Simulation summary

compound, symmetry, system, theory, remark, result, experiment
CaAgCuSi2, F222, -, DFT (r2SCAN), -, cell volume per atom 17.6 A^3/atom, -
Bi₃Ca₆IBr₂, C2/m, -, DFT-PBEsol, -, softest optical mode frequency at q = 0 (negative if unstable) 20.73 cm⁻¹, -
Na₃TeF, Pm3̄m, uniaxial [111] strain of +3.6%, DFT (r2SCAN), without LO-TO splitting, highest-frequency Γ mode without LO–TO splitting 229 cm⁻¹, -
AuPdTi₂, Fm3̄m, -, rSCAN, -, DOS near E_F (about ±0.2 eV) 1.576 states/eV per atom; average electron speed at the Fermi level 2.824 10⁵ m/s, -
sulfuric acid, C2/c, external pressure of 6 GPa, DFT (LDA), -, cell volume per atom 8.2 A^3/atom, H2SO4 (C2/c) at ambient pressure: volume = 11.15 Å³/atom (diffraction)
Ti4PdPt3Ge4, P-43m, -, DFT-PBEsol, without LO-TO splitting, highest-frequency Γ mode without LO–TO splitting 289 cm⁻¹, -
MgMo2O4, Fd-3m, at 9 GPa, r²SCAN+SOC, -, cell volume per atom 10.6 A^3/atom, -
B1 hafnium nitride, -, biaxially strained by -1% in the (111) plane, hybrid DFT (HSE06), -, DOS near E_F (about ±0.2 eV) 0.257 states/eV per atom; average electron speed at the Fermi level 12.43 10⁵ m/s; E_strain 2.925 meV/atom; direction-averaged in-plane stress σ_ip (positive for tension) -4.417 GPa, -
ZrTiS₂Se₂, P3̄m1, external pressure of 6 GPa, DFT (LDA), -, computed energy band gap 0.00 eV, -
ordered Zn₀.₅Cd₀.₅At₂, P2/m, -, LDA (VWN), doubtful: it includes the strain energy of another functional's geometry, alloy formation enthalpy from the P3̄m1 parent compounds CdAt₂ and ZnAt₂ 7.002 meV/atom, -
Ni₃CaB, P4mm, -, SevenNet-l3i5 (machine-learned potential), without LO-TO splitting, highest-frequency Γ mode without LO–TO splitting 531 cm⁻¹, -
Al₂Pd, Fm3̄m, -, DFT (r2SCAN), without LO-TO splitting, highest-frequency Γ mode without LO–TO splitting 282 cm⁻¹, -